Simulation summary

| Formula | Space group | Case | Functional | Remark | net magnetization [μB/atom] | observed |
|---|---|---|---|---|---|---|
| Ti₂Ge₂O₇ | #12 | - | PBEsol+SOC | - | 0.05 | - |
| Cs₂VMnF₆ | #225 | - | DFT (r2SCAN) | - | 0.20 | - |
| CaIrMnSi2 | I-4m2 | - | PBEsol+SOC | - | 0.50 | - |
| Hf₂VSe₄Te₂ | #156 | - | rVV10 | - | 0.13 | - |
| D019 MoCo3 | P63/mmc | - | optB86b-vdW | - | 0.23 | - |
| Ni₂PdO₄ | #65 | - | DFT (r2SCAN) | not the ground state | 0.57 | - |
| Fe2CoGe | P4/mmm | +1% biaxial strain in the (100) plane | DFT (r2SCAN) | - | 1.83 | unstrained Fe2CoGe (F-43m): saturation moment per atom = 1.35 μB (polycrystal, 5 K, SQUID magnetometry at 5 T) |
| L12 Ni₃Co | - | +1.6% biaxial strain in the (001) plane | DFT (r2SCAN) | doubtful: the cells may be in different spin or electronic states, so their differences needn't come from the stated change | 1.05 | unstrained Co0.25Ni0.75 (alloy, fcc, Fm-3m): saturation moment per atom = 0.876 μB (298 K) |
| ScMnRhPt | #216 | - | HISS | - | 1.25 | - |
| SrCr₂Sb₂ | #164 | - | hybrid DFT (HSE06) | - | 1.60 | - |
| CuPtF6 | R-3 | +2% uniaxial strain along [0001], other dimensions held | hybrid DFT (HSE06) | - | 0.12 | - |
| Sc₂Ni₂Te | #187 | on the lattice of Y2Ni2Te | hybrid DFT (HSE06) | - | 0.21 | - |
| CuCrSe2 | R3m | at 5 GPa | DFT-PBEsol | - | 0.75 | - |
| D019 Fe₃Sn | #194 | - | DFT (r2SCAN) | - | 2.00 | net moment = 1.7 μB/atom (at 2 K, by SQUID magnetometry, on a single crystal) |
| Mn₂CoGe | #216 | -2% biaxial strain in the (001) plane | DFT (LDA) | - | 0.75 | unstrained Mn2CoGe (F-43m): saturation moment per atom = 0.7475 μB (polycrystal, 5 K, SQUID) |
| DyMn₂O₆ | #162 | - | DFT-PBEsol | - | 0.00 | - |
| MoMn₂Al | #225 | -3% biaxial strain in the (001) plane | PBEsol+SOC | - | 0.27 | - |
| FeMnPt₃Ni₄ | #44 | - | BEEF-vdW | - | 1.01 | - |
| LaBiRuAlO₆ | #146 | at 6 GPa | r2SCAN+D3(BJ) | - | 0.10 | - |
| MnAl | #221 | -1.6% biaxial strain in the (110) plane | rSCAN | - | 1.68 | - |
| Hf₃Fe₂CoPt₆ | #12 | - | DFT-PBEsol | doubtful: it relaxed to a cell whose proportions differ from the given one's by over 8% | 0.39 | - |
| CaMnSe₂O₈ | #12 | on the lattice of CaMnS2O8 | SCAN+rVV10 | - | 0.42 | - |
| VGeO4 | I-4 | - | hybrid DFT (HSE06) | - | 0.17 | - |
| MgCd2CoO4 | R3m | - | hybrid DFT (HSE06) | not the ground state | 0.38 | - |